{"compound": "La3YBi4", "space_group": "Cmmm", "method": "DFT (PBEsol)", "volume [Å³ per atom]": 34}
{"compound": "cubic antiperovskite Ca3GeO", "system": "+1.5% uniaxial strain along [001]", "observed": "Ca3GeO (Imma): optical gap 0.8 eV (from a Tauc plot for a direct gap, at room temperature, by diffuse reflectance, on a pressed powder)", "method": "SCAN0", "computed smallest direct gap [eV]": 1.284, "energy relative to the unstrained cell [meV/atom]": 1.690, "uniaxial stress, positive in tension [GPa]": 1.762}
{"compound": "AlB7N8", "space_group": "P3m1", "method": "HSE06 hybrid DFT", "computed smallest direct gap [eV]": 6.212}
{"compound": "ordered SnPbSTe0.5Se0.5", "space_group": "Pm", "method": "rVV10", "volume [Å³ per atom]": 30}
{"compound": "Mg2ZrCu", "space_group": "P4/mmm", "method": "DFT (PBEsol)", "resistivity times mean free path, ρλ (mean over directions) [10⁻¹⁶ Ω m²]": 9.724, "resistivity times mean free path, ρλ (in the basal plane) [10⁻¹⁶ Ω m²]": 8.182, "resistivity times mean free path, ρλ (along c) [10⁻¹⁶ Ω m²]": 15.61, "Poisson's ratio (Hill average)": 0.299, "longitudinal speed of sound in a polycrystal [km/s]": 5.031, "transverse speed of sound in a polycrystal [km/s]": 2.696}
{"compound": "SnMgSe2", "space_group": "P6_3mc", "method": "vdW-DF2", "energy of formation [eV per atom]": -0.9}
{"compound": "CaWO3", "space_group": "R-3c", "method": "HSE06 hybrid DFT", "computed band gap [eV]": 0.0}
{"compound": "TiV2Ir", "space_group": "F-43m", "method": "r2SCAN meta-GGA", "lattice constant a [Å]": 6.058, "density [g/cm³]": 10.22, "mean distance to the nearest neighbour [Å]": 2.623}
{"compound": "CaMgAsH", "space_group": "P4/nmm", "method": "PET-OMAD-S (machine-learned potential)", "bulk modulus [GPa]": 46}
{"compound": "AlCdInO4", "space_group": "R3m", "method": "DFT (PBEsol)", "elastic Debye temperature [K]": 361.1}
{"compound": "TaNbMoAu", "space_group": "F-43m", "method": "HSE06 hybrid DFT", "density of states within about 0.2 eV of the Fermi level [states/eV per atom]": 0.639, "mean Fermi velocity [10⁵ m/s]": 4.318}
{"compound": "HfZrMo2Si2", "space_group": "I4mm", "method": "MS0", "density of states within about 0.2 eV of the Fermi level [states/eV per atom]": 0.483}
{"compound": "Cd2Mg5S7", "space_group": "R3m", "method": "DFT (PBEsol)", "lowest optical phonon at the zone centre (negative if imaginary) [cm⁻¹]": 26.09, "mean electronic relative permittivity": 4.662, "long-wavelength refractive index (mean over directions)": 2.159, "birefringence (extraordinary less ordinary index)": -0.020}
{"compound": "LaBiRuAlO6", "space_group": "R3", "system": "at 6 GPa", "method": "SevenNet-0 (machine-learned potential)", "volume [Å³ per atom]": 12}
{"compound": "CuMoO4-III", "system": "-4.5% biaxial strain in the (010) plane", "method": "DFT (PBEsol)", "remark": "not the ground state; doubtful: two programs disagree under PBEsol", "net moment [μB per atom]": 0.0}
{"compound": "AlOCl", "space_group": "Pmmn", "method": "HSE06+D3(BJ)", "highest zone-centre vibration of the computed cell [cm⁻¹]": 831.3}
{"compound": "BaCaMg", "space_group": "I4mm", "method": "HSE06 hybrid DFT", "remark": "doubtful: it includes the strain energy of another functional's geometry", "energy of formation [eV per atom]": 0.0}
{"compound": "Pt2Cu3", "space_group": "R-3m", "method": "r2SCAN meta-GGA", "volume [Å³ per atom]": 13}
{"compound": "Y2AlGaW2O12", "space_group": "P-3", "method": "DD-r²SCANH", "computed band gap [eV]": 5.7}
{"compound": "CdSc2S4", "space_group": "P-42m", "method": "HSE06 hybrid DFT", "energy of formation [eV per atom]": -1.5}
{"compound": "SrHfSe3", "space_group": "P-1", "system": "on the lattice of BaHfSe3", "method": "HSE06 hybrid DFT", "remark": "without LO-TO splitting", "top optical phonon [cm⁻¹]": 221}
{"compound": "LiInS", "space_group": "Cmcm", "method": "r2SCAN meta-GGA", "energy of formation [eV per atom]": -1.0}
{"compound": "KSnH", "space_group": "Ama2", "system": "-3% biaxial strain in the (001) plane", "method": "revTPSS", "remark": "doubtful: the cells may differ in a second way, such as a distortion that only some of them made, so their differences needn't come from the stated change", "computed band gap [eV]": 1.0}
{"compound": "AgCuBi", "space_group": "I4mm", "method": "HSEsol", "volume [Å³ per atom]": 19}